Ga2O3 in P63/mmc was studied in DFT-r2SCAN, where its cell length a equals 3.144 angstrom, its unit-cell edge length c equals 11.90 angstrom, its ρ equals 6.110 g/cm³ and its mean nearest-neighbour distance equals 1.942 angstrom. Experimentally, Ga2O3 (α, corundum, R-3c) has a density of 6.4666 g/cm³.
Within DFT-r2SCAN, Ga₂Al₃O₈ in No. 12 ((010) in-plane biaxial strain of +2%) is found to have a cell length a of 9.923 angstrom, a lattice parameter b of 5.644 angstrom, a unit-cell edge length c of 4.994 angstrom, a ρ of 4.454 g/cm³, a mean nearest-neighbour distance of 1.866 angstrom and a shortest bond length from Al to its first coordination sphere of 1.873 angstrom.
Zr₃C₂ in No. 164 was studied in DFT-r2SCAN, where its cell length a equals 3.349 angstrom, its unit-cell edge length c equals 8.102 angstrom, its ρ equals 6.282 g/cm³ and its mean nearest-neighbour distance equals 2.285 angstrom.
Within DFT-r2SCAN, NaLaTe₂ in No. 166 is found to have a cell length a of 4.639 angstrom, a unit-cell edge length c of 22.41 angstrom, a ρ of 4.973 g/cm³ and a mean nearest-neighbour distance of 3.252 angstrom.
Within DFT-r2SCAN, Cu₂CdSnSTe₃ in No. 8 (at 2 gigapascals) is found to have a cell length a of 8.493 angstrom, a lattice parameter b of 8.517 angstrom, a unit-cell edge length c of 7.257 angstrom, a ρ of 5.984 g/cm³, a mean nearest-neighbour distance of 2.441 angstrom and a shortest bond length from Cu to its first coordination sphere of 2.262 angstrom.
CaSnF₆ in No. 225 (at 4 gigapascals) was studied in DFT-r2SCAN, where its cell length a equals 8.272 angstrom, its ρ equals 3.201 g/cm³, its mean nearest-neighbour distance equals 1.980 angstrom and its average of the 6 shortest interatomic distances from the Sn site equals 1.950 angstrom.
Pb3CdSe4 in C2/m (-2.25% biaxial strain in the (010) plane) was studied in DFT-r2SCAN, where its cell length a equals 13.86 angstrom, its lattice parameter b equals 4.374 angstrom, its unit-cell edge length c equals 7.280 angstrom, its ρ equals 8.027 g/cm³, its mean nearest-neighbour distance equals 2.888 angstrom and its shortest bond length from Pb to its first coordination sphere equals 2.936 angstrom.
CoAgTe₄ in No. 10 (at 0.5 gigapascals) was studied in DFT-r2SCAN, where its cell length a equals 5.248 angstrom, its lattice parameter b equals 3.966 angstrom, its unit-cell edge length c equals 7.367 angstrom, its ρ equals 7.337 g/cm³, its mean nearest-neighbour distance equals 2.598 angstrom and its shortest bond length from Co to its first coordination sphere equals 2.549 angstrom.
V₂In in No. 139 (uniaxial strain ε = +3% along [001]) was studied in DFT-r2SCAN, where its cell length a equals 3.161 angstrom, its unit-cell edge length c equals 9.675 angstrom, its ρ equals 7.446 g/cm³, its mean nearest-neighbour distance equals 2.628 angstrom, its shortest bond length from In to its first coordination sphere equals 2.920 angstrom and its distance from indium to the furthest atom in its first coordination sphere equals 3.161 angstrom.
Within DFT-PBEsol, CuV₂O₆ (copper(II) metavanadate) in No. 2 is found to have a cell length a of 3.587 angstrom, a lattice parameter b of 4.967 angstrom, a unit-cell edge length c of 6.729 angstrom, a ρ of 3.811 g/cm³ and a mean nearest-neighbour distance of 1.731 angstrom. In experiments on it, a = 9.168, b = 3.543, c = 6.478 Å (triclinic, crystal structure determination, on the paper's own axes).
MgY₂Ni₂ in No. 71 (at 1.5 gigapascals) was studied in DFT-r2SCAN, where its cell length a equals 4.319 angstrom, its lattice parameter b equals 5.603 angstrom, its unit-cell edge length c equals 8.071 angstrom, its ρ equals 5.433 g/cm³, its mean nearest-neighbour distance equals 2.633 angstrom and its average of the 10 shortest interatomic distances from the Ni site equals 2.863 angstrom.
Within DFT-r2SCAN, Cd₃HgSTe₃ in No. 156 (uniaxial strain ε = -0.5% along [112̄0]) is found to have a cell length a of 4.526 angstrom, a unit-cell edge length c of 14.79 angstrom, a ρ of 6.052 g/cm³, a mean nearest-neighbour distance of 2.726 angstrom, a shortest bond length from Hg to its first coordination sphere of 2.812 angstrom and a distance from mercury to the furthest atom in its first coordination sphere of 2.831 angstrom.
Within DFT-r2SCAN, TiMoGeC3 in P3m1 is found to have a cell length a of 3.345 angstrom, a unit-cell edge length c of 15.66 angstrom, a ρ of 5.525 g/cm³, a mean nearest-neighbour distance of 2.006 angstrom, a shortest bond length from Ge to its first coordination sphere of 1.988 angstrom and a distance from germanium to the furthest atom in its first coordination sphere of 2.085 angstrom.
hexagonal perovskite Ba₅Ta₄O₁₅ ((0001) in-plane biaxial strain of +3%) was studied in DFT-r2SCAN, where its cell length a equals 5.974 angstrom, its unit-cell edge length c equals 11.61 angstrom, its ρ equals 7.640 g/cm³, its mean nearest-neighbour distance equals 2.109 angstrom, its shortest bond length from Ba to its first coordination sphere equals 2.705 angstrom and its distance from barium to the furthest atom in its first coordination sphere equals 3.031 angstrom. Measurements on unstrained Ba5Ta4O15 (5H, P-3m1) find a = 5.776, c = 11.82 Å.
Li₃PS₄ (lithium tetrathiophosphate) in No. 215 was studied in DFT-HSE06, where its cell length a equals 5.999 angstrom, its ρ equals 1.385 g/cm³ and its mean nearest-neighbour distance equals 2.200 angstrom.
BaSiP₂O₈ in No. 12 (at 1.5 gigapascals) was studied in DFT-r2SCAN, where its cell length a equals 7.830 angstrom, its lattice parameter b equals 4.968 angstrom, its unit-cell edge length c equals 7.601 angstrom, its ρ equals 4.007 g/cm³, its mean nearest-neighbour distance equals 1.647 angstrom and its shortest bond length from Ba to its first coordination sphere equals 2.749 angstrom.